At the DFT-PBEsol level, the (110) surface of Na2HgSn (space group F-43m) (5.1 Å film) shows a ⟨dNN⟩ of 2.968 Å, a slab thickness d between the centres of the outermost atoms of 3.455 Å and a minimum atomic pair distance r_min of 2.848 Å.
At the rev-vdW-DF2 level, substitutional Cd on the In site in InAlSb2 (space group P-4m2, No. 115) (-2.25% equibiaxial strain parallel to (001), Cd doping level 12.5%) shows a computed widest band gap in the vicinity of the Fermi level of 0.468 eV and a computed E_gap (HOMO-LUMO) of 0.000 eV.
According to DFT (LDA), B substituting for C (site 2 of 2) in Si3CGe2 (space group Cm) (25% B) has a N(E) within ~0.4 eV of EF of 0.115 states/eV per atom.
At the DFT-PBEsol level, the (0 0 1) face of Mg4ZnO5 (space group Immm, No. 71) (7.5-Å-thick slab) shows a CBM depth below vacuum of 3.05 eV.
At the DFT-PBE level, the (1 0 0) face of Re2SiGe (space group P2_1, No. 4) (4.8-Å-thick slab) (remark: doubtful: it includes the strain energy of another functional's geometry) shows a γ_surf of 1.48 J/m².
At the PW91 level, the (11-20) surface of InGaTe2 (space group R-3m) (4.2 Å film) shows a γ_surf of 0.13 J/m².
At the DFT (LDA) level, I substituting for S (site 1 of 3) in HfZrS3Se (space group P3m1) (1 in 12) (remark: doubtful) shows a total spin moment ms of the cell of 0.333 Bohr magnetons and a max. atomic spin moment ms of 0.036 Bohr magnetons.
At the DFT-PBEsol level, NiPdSi (space group Amm2, No. 38) shows a N(E) within ~0.4 eV of EF of 0.268 states/eV per atom.
According to DFT-PBE, the (0 1 0) face of Ta6CN5 (space group Amm2, No. 38) (4.6-Å-thick slab) has a γ_surf of 3.23 J/m².
At the MS2 level, GaAl2 (space group C2/c) (remark: doubtful: it includes the strain energy of another functional's geometry) shows a heat of formation of 0.01 eV atom⁻¹.
According to DFT-PBE, MnFePdNi3Pt2 (space group Amm2, No. 38) has a cell volume per atom of 13.2 Å^3/atom.
According to DFT (r2SCAN), the (1 1 0) face of LaIrP (space group I4_1md, No. 109) (5.8-Å-thick slab) has a WF of 3.20 eV.
At the DFT-PBE level, substitutional Si on the P site in Al4PAsSb2 (space group R3m, No. 160) (1 of 4 replaced) shows a cell parameter a of 4.177 Å, a c-axis length of 41.56 Å, an average bond length at the dopant site (4 nearest neighbors) of 2.462 Å and a relative change in volume per atom of 0.418 %.
At the DFT (r2SCAN) level, substitutional Zr on the Ta site in YTaC2 (space group R-3m, No. 166) (1 of 7 replaced) shows an energy of substitution of 0.13 eV.
According to DFT-PBE, the (0 0 1) face of Ti2GeSi3 (space group P2/c, No. 13) (4.3-Å-thick slab) (remark: doubtful: it includes the strain energy of another functional's geometry) has a γ_surf of 1.65 J/m².
According to PBE+D3, the (11-20) face of K5Cl3Br2 (space group R-3m, No. 166) (9.0-Å-thick slab) (remark: doubtful: it includes the strain energy of another functional's geometry) has a γ_surf of 0.35 J/m².
According to vdW-DF, substitutional Au on the Pd site (next to 5 Pd and 5 Ti) in Ti3Pd5 (space group P4/mmm, No. 123) (1 of 20 replaced) (remark: doubtful: it includes the strain energy of another functional's geometry) has an energy of substitution of 0.26 eV.
According to DFT-PBEsol, a neutral O vacancy (4-fold site) in HfO2 (space group Pca21) (24-atom cell, Hf-rich) has a defect formation energy of 0.89 eV.
According to HSE06@PBE, the (11-20) face of Cd2HgS2Se (space group P3m1, No. 156) (6.4-Å-thick slab) has a computed lowest direct bandgap of 2.111 eV.
At the DFT-PBE level, the (1 1 0) face of chalcopyrite AgGaS2 (space group I-42d, No. 122) (5.9-Å-thick slab) (remark: doubtful: it includes the strain energy of another functional's geometry) shows a γ_surf of 0.36 J/m².
According to DFT-PBEsol, substitutional Ti on the Nb site in A15 Nb3Pt (space group Pm-3n, No. 223) (1 of 24 replaced) has an energy of substitution of -0.52 eV.
According to DFT-PBEsol, substitutional B on the O site in spinel LiTi2O4 (space group Fd-3m, No. 227) (dopant: B, 6.25%) has a cell parameter a of 8.414 Å, an average bond length at the dopant site (4 nearest neighbors) of 2.059 Å and a relative change in volume per atom of 1.994 %.
At the DFT-PBEsol level, Cu2GeSe4 (space group I-42m) shows a cell parameter a of 5.326 Å, a c-axis length of 10.65 Å, a ρ of 5.671 g/cm3, a ⟨dNN⟩ of 2.359 Å and a minimum atomic pair distance r_min of 2.352 Å.
At the DFT-PBEsol level, the (0001) face of β-Ge3N4 (4.6-Å-thick slab) shows a ⟨dNN⟩ of 1.786 Å, a slab thickness d between the centres of the outermost atoms of 3.840 Å and a minimum atomic pair distance r_min of 1.729 Å.
At the rev-vdW-DF2 level, WGeSi (space group I4mm, No. 107) shows a N(E) within ~0.2 eV of EF of 0.172 states/eV per atom and a Fermi velocity averaged over the Fermi surface of 4.835 10⁵ m/s.
At the revPBE level, the (11-20) surface of In2AlAs3 (space group P3m1) (4.3 Å film) shows an ionization energy of 5.22 eV.
At the SevenNet-0 (machine-learned potential) level, substitutional H on the F site (next to 3 Sn and 1 Sr) in SrSnF4 (space group R-3m, No. 166) (1 of 16 replaced) shows an energy of substitution of 4.53 eV.
In the lab, PbZr0.5Ti0.5O3 (alloy, P4mm) shows a refractive index of 2.54 (film, ellipsometry at 633 nm). In the lab, PbZr0.5Ti0.5O3 (perovskite, P4mm) shows an electronic permittivity of 5.64 (film, spectroscopic ellipsometry). At the DFT (r2SCAN) level, Pb2ZrTiO6 (space group I4mm) shows an average ε∞ of 6.018, a static refractive index n(0) averaged over directions of 2.453 and a birefringence (ne − no) of -0.051.
At the DFT (r2SCAN) level, the (0 1 0) face of CdZnTe2 (space group Cm, No. 8) (11.1-Å-thick slab) shows a computed lowest direct bandgap of 1.920 eV.
According to optB88-vdW, a neutral missing Pb atom in PbSnSSe (space group Pmm2, No. 25) (32-atom host supercell, chemical potentials taken from the elemental phases) (remark: doubtful: it includes the strain energy of another functional's geometry) has a defect formation energy of 1.72 eV.
According to DFT (r2SCAN), the (110) surface of CoPtAl2 (space group P4/mmm) (6.4 Å film) (remark: doubtful: it includes the strain energy of another functional's geometry) has a γ_surf of 1.70 J/m².
According to DFT (LDA), the (1 1 0) face of SnSeS (space group Imma, No. 74) (10.8-Å-thick slab) has an ionization energy of 6.00 eV.